First-principles data

1. TaMo5 (Cmmm, #65), 5 GPa: PET-OMat-S (machine-learned potential) (remark: without LO-TO splitting) ω_max(Γ) 265 cm^-1
2. GaAl2Sb3 (P3m1, #156): SCAN (remark: doubtful: it includes the strain energy of another functional's geometry) formation energy -0.19 eV per atom
3. Hf2Zr3Ga (P4/mmm, #123): PBEsol bulk resistivity at room temperature 50.2 μΩ-cm
4. Ga5Al3Sb8 (R3m, #160): LDA (remark: doubtful: it includes the strain energy of another functional's geometry) formation energy -0.12 eV per atom
5. rock-salt LaN (Fm-3m, #225): PBEsol formation energy -1.40 eV per atom; vs experimental value: formation enthalpy -72 kcal/mol (298 K)
6. AlBN2 (Pm, #6), -1% [100] uniaxial strain: RS-DDH theoretical direct band gap 5.194 eV
7. CdHg3Zn4S8 (P3m1, #156): PET-OMat-S+D3(BJ) (machine-learned potential) lowest optical phonon frequency at Γ (imaginary shown as negative) 17.50 cm^-1, average κ_L at 300 K 1.128 W/mK, phonon thermal conductivity perpendicular to the c-axis at 300 K 1.463 W/mK, c-axis phonon thermal conductivity κ_ph at T = 300 K 0.457 W/mK, average κ_L at 300 K (isotopically pure) 1.149 W/mK
8. W: TM electronic DOS in a window of about ±0.2 eV centered on the Fermi energy 0.424 states/eV per atom, average Fermi velocity 8.098 10⁵ m/s, Drude plasma energy ħω_p averaged over directions 7.335 eV, ρ_0λ averaged over transport directions 8.934 10⁻¹⁶ Ω m²; vs experimental value: plasma energy 7 eV (infrared surface-wave interferometry); W (Im-3m): product of resistivity and mean free path 10.1 10⁻¹⁶ Ω m² (film, by Fuchs' model, Fuchs-Sondheimer fit of resistivity against thickness)
9. Ba6SnGeO2 (Fm-3m): MACE-MPA-0 (machine-learned potential) (remark: doubtful: the cell and its end members may not have kept one structure) ΔE_mix vs. Pm-3m Ba3SnO and Pm-3m Ba3GeO -0.971 meV/atom
10. ZnAlBTe4 (I-4, #82): OFR2 cell volume per atom 27.6 A^3/atom
11. Ba2CaB2O6 (R-3m, #166): AM05 conduction-band effective mass 0.51 m_0
12. ZrIn2Si (I4/mmm): PBEsol+SOC theoretical bandgap energy 0.00 eV
13. YCrO3 (R-3c, #167): r²SCAN (remark: not the ground state) lowest optical phonon frequency at Γ (imaginary shown as negative) -92.57 cm^-1
14. RbKTl2Br2Cl2 (P2/m, #10): r²SCAN highest Gamma-point phonon wavenumber of the calculated cell 131.4 cm^-1, ΔE_mix vs. P2/m RbKTl2Cl4 and P2/m RbKTl2Br4 11.35 meV/atom
15. Ag2PbCl4 (C2/m): MS0 formation energy -0.74 eV per atom
16. pyrochlore Lu2Ti2O7: DD-RSH-CAM+SOC theoretical bandgap energy 5.47 eV